TaP (space group I4₁md) (-4.5% [100] uniaxial strain) was studied in LDA (remark: without LO-TO splitting), where its top optical phonon equals 419 cm⁻¹. When unstrained TaP (I41md) is measured, the highest zone-centre phonon is 411 cm⁻¹ (single crystal, Raman at room temperature).
Fe₆AlAsN₂ (space group I-42m) was studied in PBE, where its energy of formation equals -0.17 eV per atom.
Within PET-OMAD-S (machine-learned potential), TaV₅CN₅ (space group P3m1) (remark: without LO-TO splitting) is found to have a top optical phonon of 709 cm⁻¹.
TaN (space group P6₃mc) was studied in rSCAN, where its density of states within about 0.2 eV of the Fermi level equals 0.192 states/eV per atom.
ordered Sn₀.₇₅Si₀.₂₅C (space group P-43m) (ε_biax = +1% in the (001) plane, all other strains zero) was studied in PBEsol, where its theoretical smallest direct gap equals 1.653 eV.
Co₂PtAl (space group Pmmm) ((100) in-plane biaxial strain of +0.8%) was studied in MACE-MPA-0 (machine-learned potential), where its volume equals 12.9 Å³ per atom.
K2NaBiF6 (space group P4/mmm) was studied in PET-OMAD-S (machine-learned potential), where its volume equals 18.7 Å³ per atom.
Within PBEsol, Sr₂CdTeS₆ (space group I4/m) is found to have an energy of formation of -0.83 eV per atom.